Computed values

cubic perovskite cesium calcium chloride, structure relaxed with r2SCAN+rVV10 | r²SCANh | theoretical electronic band gap 6.96 eV
Cs$_{2}$HgSe$_{2}$ (space group #55) | BLYP | V/N 48.2 Å³/atom; vs experiment: volume = 39.83 Å³/atom (100 K, diffraction)
zinc telluride (ZnTe) | rVV10 | V/N 29.9 Å³/atom; vs experiment: volume = 28.08 Å³/atom (diffraction)
hcp osmium | AM05 | modulus of elasticity in shear (isotropic) 289 GPa | isotropic Young's modulus 713 GPa | Poisson's ratio (polycrystalline average) 0.232 | elastic stiffness constant C$_{11}$ 813 GPa | elastic stiffness constant C$_{12}$ 248 GPa | elastic stiffness constant C$_{13}$ 241 GPa; vs experiment: shear modulus = 275.2 GPa (single crystal, Hill average of measured single-crystal constants), Young's modulus = 620 GPa (hexagonal, 298 K), Poisson's ratio = 0.25 (hcp, 298 K, annealed), C11 = 749.5 GPa (single crystal, 300 K), C12 = 229.9 GPa (single crystal, 300 K), C13 = 217.8 GPa (single crystal, 300 K)
sodium chloride (NaCl) | r²SCAN+rVV10 | modulus of elasticity in shear (isotropic) 18.1 GPa | isotropic Young's modulus 45.1 GPa | Poisson's ratio (polycrystalline average) 0.245 | elastic stiffness constant C$_{11}$ 65.6 GPa | elastic stiffness constant C$_{12}$ 11.4 GPa | elastic stiffness constant C$_{13}$ 11.4 GPa; vs experiment: shear modulus = 14.69 GPa (rock salt, 295 K, Hill average of measured single-crystal constants, ultrasonic pulse), Young's modulus = 39.96 GPa, Poisson's ratio = 0.25 (cubic, polycrystal, 293 K), C11 = 48.7 GPa (halite, single crystal), C12 = 12.4 GPa (single crystal, 298 K, adiabatic)
zinc selenide (ZnSe) | revPBE | electronic contribution to the dielectric constant 7.24; vs experiment: electronic permittivity = 5.9 (cubic)
Li2MoO4 (space group R-3) | revPBE | longitudinal sound velocity 4.68 km s⁻¹ | S-wave velocity V$_{S}$ 2.53 km s⁻¹ | Debye temperature θ$_{D}$ 341 K
orthorhombic chrome carbide | optB86b-vdW | unit-cell edge length a 5.454 Å | b-axis length 2.780 Å | c 11.405 Å; vs experiment: a = 5.54, b = 2.833, c = 11.494 Å (diffraction, on the paper's own axes)
hcp cadmium | r2SCAN meta-GGA | cohesive energy 1.07 eV atom⁻¹; vs experiment: cohesive energy = 112 kJ/mol, or 1.16 eV per atom (hcp, atomisation energy)
lithium oxide (Li$_{2}$O) (space group #225) | B3LYP | elastic stiffness constant C$_{33}$ 219 GPa | elastic stiffness constant C$_{44}$ 61.4 GPa | elastic stiffness constant C$_{66}$ 61.4 GPa; vs experiment: C44 = 59 GPa (300 K, inelastic neutron scattering)
L12 scandium trialuminide | BLYP | V/N 17.9 Å³/atom
zinc chromite (ZnCr$_{2}$O$_{4}$) (space group #227) | vdW-DF3-opt2 | compression modulus 188 GPa; vs experiment: bulk modulus = 183.1 GPa (spinel)
iron chromite (FeCr$_{2}$O$_{4}$) (space group #227) | GGA-PBEsol | V/N 10.1 Å³/atom; vs experiment: volume = 10.50 Å³/atom (diffraction)
MAX-phase Ti$_{2}$GaN | PBE0 | modulus of elasticity in shear (isotropic) 130 GPa | isotropic Young's modulus 316 GPa | Poisson's ratio (polycrystalline average) 0.211 | elastic stiffness constant C$_{11}$ 360 GPa | elastic stiffness constant C$_{12}$ 88.8 GPa | elastic stiffness constant C$_{13}$ 104 GPa
tetragonal TlInTe2 (space group I4/mcm) | r²SCAN0 | V/N 33.9 Å³/atom; vs experiment: volume = 32.28 Å³/atom (diffraction)
cubic BaZrO3 (space group Pm-3m) | PBE+D3 (remark: without LO-TO splitting) | highest phonon wavenumber at q = 0 (without LO–TO splitting) 492 cm^-1; vs experiment: highest zone-centre phonon = 516 cm⁻¹ (cubic perovskite, single crystal, infrared reflectivity with Kramers-Kronig analysis)
NaLiHSiB$_{3}$O$_{8}$ (space group #14) | DFT-LDA | compression modulus 62 GPa
AlB2-type YB2 (space group P6/mmm) | vdW-DF2 | E$_{form}$ -0.49 eV atom⁻¹
D022 VPt3 (space group I4/mmm) | revPBE | local spin moment on V 0.97 Bohr magnetons | local spin moment on Pt 0.06 Bohr magnetons; vs experiment: VPt3 (phase not stated): ordered moment = 1 μB (for V, 1.7 K, atomically ordered)
Fe2P (space group P-62m) | revTPSS | V/N 10.7 Å³/atom; vs experiment: volume = 11.46 Å³/atom (diffraction)
cubic Y2O3 (space group Ia-3) | rev-vdW-DF2 | V/N 14.9 Å³/atom; vs experiment: volume = 15.07 Å³/atom (298 K, diffraction)
BaNd2Ti3O10 (space group P21/m) | r²SCAN+rVV10 (remark: it relaxed far from the starting structure) | unit-cell edge length a 7.676 Å | b-axis length 7.603 Å | c 14.385 Å | β 97.56 °
hexagonal yttrium orthoaluminate (space group #194) | rVV10 | V/N 12.1 Å³/atom; vs experiment: volume = 12.34 Å³/atom (diffraction)
spinel cobalt chromite | PBE+D3 (remark: D3 may have made this false) | unit-cell edge length a 8.291 Å; vs experiment: a = 8.332 Å (spinel, X-ray diffraction)
alpha-AgGaO2 (space group R-3m) | DFT-LDA | V/N 11.5 Å³/atom; vs experiment: AgGaO2 (Pna21): volume = 13.59 Å³/atom (293 K, diffraction)
Cd$_{4}$As$_{2}$Br$_{3}$ (space group #205) | PBE0 | E$_{form}$ -0.62 eV atom⁻¹
YAB (YAB) (space group #155) | r²SCAN+D4 | theoretical minimum vertical gap between the valence and conduction bands 6.18 eV; vs experiment: optical gap = 7.29 eV (vacuum-ultraviolet transmission cutoff)
Cu$_{3}$SbSe$_{4}$ (space group #121) | HSE06 hybrid DFT | E$_{form}$ -0.28 eV atom⁻¹; vs experiment: formation enthalpy = -178.6 kJ/mol, or -0.2314 eV/atom (powder, 298 K, EMF)
mercuric chloride (HgCl$_{2}$) (space group #62) | vdW-DF2 | V/N 30.4 Å³/atom; vs experiment: volume = 27.37 Å³/atom (diffraction)
orthorhombic dicobalt silicide | MS2 | unit-cell edge length a 4.820 Å | b-axis length 3.693 Å | c 7.024 Å; vs experiment: a = 4.906, b = 3.729, c = 7.09 Å (powder, Guinier X-ray diffraction, on the paper's own axes)
trigonal lithium niobate | vdW-DF-cx | V/N 10.6 Å³/atom; vs experiment: volume = 10.63 Å³/atom (293 K, diffraction)
platinum diselenide (PtSe$_{2}$) (space group #164) | vdW-DF2 | unit-cell edge length a 3.877 Å | c 5.697 Å; vs experiment: a = 3.732, c = 5.072 Å (CdI2 type)